Calculated properties

In1 N4 Sc2 Y1 (space group Pmmm, no. 47) was studied in r2SCAN, where its volume equals 13 Å³ per atom. Hf2MnRu (space group Fm-3m) was studied in PET-OMat-S (machine-learned potential), where its volume equals 16 Å³ per atom. rhombohedral potassium metaniobate (space group R3m, no. 160) (uniaxial strain ε = +0.5% along [1-100]) was studied in AM05 (remark: doubtful: the cells may differ in a second way, such as a distortion that only some of them made, so their differences needn't come from the stated change), where its volume equals 13 Å³ per atom. When unstrained KNbO3 (P4mm) is measured, the volume is 12.98 Å³/atom (diffraction). Ga2 In5 P7 (space group Imm2, no. 44) was studied in HSE06, where its volume equals 24 Å³ per atom. F6 Hf1 Nb1 (space group Fm-3m, no. 225) was studied in WC, where its volume equals 18 Å³ per atom. Within SevenNet-l3i5 (machine-learned potential), TiO2 (space group C2/m) is found to have a volume of 12 Å³ per atom. When TiO2 (P42/mnm) is measured, the volume is 10.41 Å³/atom (diffraction). Within r2SCAN+rVV10, Ca1 Mg2 O8 P2 (space group P-3, no. 147) is found to have a volume of 13 Å³ per atom. Within SevenNet-l3i5 (machine-learned potential), Ag2ZnBr4 (space group I-4) is found to have a volume of 32 Å³ per atom. Within PBEsol, Sc3AlN4 (space group I4/mmm) is found to have a volume of 11 Å³ per atom. ordered Ta5Mo0.5W0.5 (space group C2/m, no. 12) ((001) plane strained biaxially by +1.5%) was studied in r2SCAN, where its volume equals 18 Å³ per atom. Within PBEsol, C2 N2 Nb3 Zr1 (space group P3m1, no. 156) is found to have a volume of 11 Å³ per atom. chalcopyrite MgSiP2 (space group I-42d) was studied in PBEsol+D3(BJ), where its volume equals 20 Å³ per atom. In the lab, MgSiP2 (I-42d) shows a volume of 20.65 Å³/atom (diffraction). Within r2SCAN, Mo3 Nb2 Ta1 (space group P4/mmm, no. 123) is found to have a volume of 17 Å³ per atom. trilithium nitride (Li3N) (space group Pm-3m, no. 221) (uniaxial strain ε = -2% along [001]) was studied in vdW-DF-cx, where its volume equals 15 Å³ per atom. Measurements on unstrained Li3N (P6/mmm) find a volume of 11.36 Å³/atom (diffraction). Co2 Cs1 P2 (space group I4/mmm, no. 139) (uniaxial strain ε = +0.8% along [001]) was studied in GAM, where its volume equals 20 Å³ per atom. Ge3 N8 Si1 Sn2 (space group R3m, no. 160) (uniaxial strain ε = -0.75% along [0001]) was studied in r2SCAN, where its volume equals 11 Å³ per atom.